## YGeBO5(100) surface (C2/c, No. 15)
r2SCAN results
ionization potential (IP): 6.5 eV

## BaNi3O7 (R-3, No. 148)
r²SCAN+U results
atomic volume: 13 A^3/atom

## Cu2WO4 (P2/c, No. 13)
HSE06 results
computed band-gap energy: 2.8 eV
measured: Cu2WO4 (P1): band gap = 1.97 eV (powder, diffuse reflectance)

## Zn12Sn5Si7N24 (P1, No. 1), point defect Al_Si
r²SCAN+rVV10, against HSE06's band edges results
Al acceptor level above the valence band maximum: 0.47 eV
distance of the deepest charge transition level from the closer band edge: 0.47 eV

## Ba9Pd6O2 (R-3), (10-11) surface
r2SCAN results
γ_surf: 0.5 J m-2

## dititanium trioxide (Ti2O3) (Immm, No. 71), (150) surface
r2SCAN results
γ_surf: 1.2 J m-2

## TlGd4Al3Ta2O16 (P21/c)
r2SCAN results
surface energy weighted by Wulff facet area fractions: 0.45 J m-2
percentage area of the main crystallographic form in the equilibrium habit: 79 %
degree of flatness of the equilibrium particle shape: 6.88
elongation of the Wulff polyhedron: 1.02
degree of sphericity of the equilibrium crystal habit: 0.52
ΔE_f (5 nm particle): -3.248 eV per atom

## TiF6 (C2/m, No. 12)
r²SCAN+rVV10 results
formation enthalpy: -2.4 eV per atom

## Li2PdAl (F-43m)
r2SCAN results
computed band-gap energy: 0.0 eV

## GdMgBO4 (Pnma)
r2SCAN results
compression modulus: 174 GPa

## ordered Ta2Se0.5S0.5 (P4/nmm, No. 129)
LDA results
total magnetic moment per atom: 0.0 μB per atom

## CaHgO2 (R-3m, No. 166)
an optimally tuned hybrid with spin-orbit coupling results
computed band-gap energy: 4.5 eV